Crystal  Space group  Case  Theory  Remark  Result  observed
NbN (niobium nitride)  No. 109  (110) surface, film thickness 17.5 Å  DFT-r2SCAN  -  γ_surf 2.95 J m-2  -
ordered GeSe₀.₅Te₀.₅(010) surface  No. 8  film thickness 10.1 Å  DFT-r2SCAN  -  CBM depth below vacuum 4.12 eV  -
V2CB  -  (110) film, about 8 Å thick ({100} on the underlying cubic axes), with Cr for the outermost V  DFT-PBEsol  -  computed band gap E_g 0.00 eV  -
NiCrO₄ (nickel chromate)  No. 63  -  PBE+U  -  net magnetic moment μ 0.33 μB per atom  -
ordered Ga₀.₂Al₀.₈Sb  No. 8  neutral point defect Vac_Sb (next to 3 Al and 1 Ga), 50-atom simulation cell, with respect to the elemental phases  DFT-r2SCAN  doubtful  defect formation enthalpy ΔH_f 3.96 eV  -
chalcopyrite lithium indium selenide  -  -  RPBE  -  E_f -0.86 eV per atom  -
CaMg(112̄0) surface  No. 166  film thickness 11.1 Å  DFT-PBE  -  work function 2.75 eV  -
PbGe3SSe2Te  -  sheet  DFT-PBE  -  E_f -0.20 eV per atom  -
ordered Mg₀.₅Zn₀.₅SnO₃  No. 146  -  DFT-PBEsol  -  V/N 11.4 Å³ per atom  -
ordered Sn₀.₁₂₅Ge₀.₈₇₅  No. 38  -  DFT-PBEsol  -  density of electronic states g(E) within roughly 0.4 eV on either side of the Fermi level 0.070 states/eV per atom  -
ordered Sn₀.₅Ge₀.₅Se₀.₅Te₀.₅(010) surface  No. 160  film thickness 8.4 Å  DFT-PBEsol  -  CBM depth below vacuum 4.11 eV  -
L10 CuNi  -  -  DFT-PBE  doubtful  net magnetic moment μ 0.08 μB per atom  -
InBi (indium bismuthide)  No. 129  (100) surface, film thickness 14.7 Å  PW91  -  work function 4.10 eV  -
ordered Mo₀.₂₅W₀.₇₅S₂  -  isolated sheet  HSEsol  -  VBM depth below vacuum 6.22 eV  -
Th₂SbO₂I  No. 99  point defect Se_I, 1-in-4 replacement  PET-MAD-S 1.6 (machine-learned potential)  -  ΔE_sub -0.19 eV  -
Bi₂Te₃ (bismuth telluride)  No. 166  -  DFT-HSE06  -  computed smallest direct gap 0.560 eV  smallest direct gap = 0.18 eV
Ag₂CuAl  No. 156  -  PET-OMat-S (machine-learned potential)  -  incompressibility 98 GPa  -
CaScPt₄  No. 216  -  DFT-r2SCAN  -  lattice parameter a 7.564 angstrom  -
brookite (titanium dioxide)  -  (010) surface, film thickness 13.9 Å  DFT-PBE  -  CBM depth below vacuum 5.49 eV  TiO2 (phase not stated): electron affinity = 4.2 eV (approximate, solar cell photoanode)
LiFeP(100) surface  No. 129  film thickness 7.3 Å  DFT-PBEsol  doubtful  ⟨d_NN⟩ 2.308 angstrom; distance between the top and bottom atomic planes of the slab 5.533 angstrom; smallest interatomic separation 2.129 angstrom  -
ordered InP₀.₈As₀.₂  No. 44  -  DFT-PBE  -  V/N 27.0 Å³ per atom  -
Ti3Mo2WSe12  P-62m  -  PBE+D3(BJ)  doubtful: the average over energy may be far from the value at the Fermi level itself, and can even change the other way  density of electronic states g(E) within roughly 0.4 eV on either side of the Fermi level 0.306 states/eV per atom  -
Lu₂Pd₂Pb(100) surface  No. 127  film thickness 7.7 Å  DFT-r2SCAN  -  γ_surf 1.25 J m-2  -
In₂AlPAs₂  No. 8  -  PET-MAD-S 1.6+D3(BJ) (machine-learned potential)  -  incompressibility 65 GPa  -
TiNbSi₄(010) surface  No. 38  film thickness 5.3 Å  DFT-PBEsol  -  ⟨d_NN⟩ 2.484 angstrom; distance between the top and bottom atomic planes of the slab 3.791 angstrom; smallest interatomic separation 2.389 angstrom  -
GeSi4C  Imm2  -  DFT-PBEsol  -  E_f 0.26 eV per atom  -
monoclinic LiYO2  P21/c  (010) surface, 9.1 Å film  HSE06@PBE  -  VBM depth below vacuum 5.79 eV  -
SrCdAlSi₂(112̄0) surface  No. 156  film thickness 6.5 Å  PET-OMat-S (machine-learned potential)  -  γ_surf 0.58 J m-2  -
InN  F-43m  (110) surface, 7.1 Å film  DFT-r2SCAN  -  computed smallest direct gap 0.807 eV  bulk InN (zincblende, F-43m): band gap = 0.61 eV (direct)
ordered Ge₀.₅SiSn₀.₅C(010) surface  No. 8  film thickness 5.1 Å  DFT-r2SCAN  -  work function 5.09 eV  -
C40 NbSi2  P6222  (0001) surface, 8.8 Å film  DFT-r2SCAN  -  computed band gap E_g 0.00 eV  bulk NbSi2 (P6222): band gap = 0 eV (a metal, no gap)
MoSeTe  No. 186  -  rev-vdW-DF2  -  computed smallest direct gap 1.240 eV  -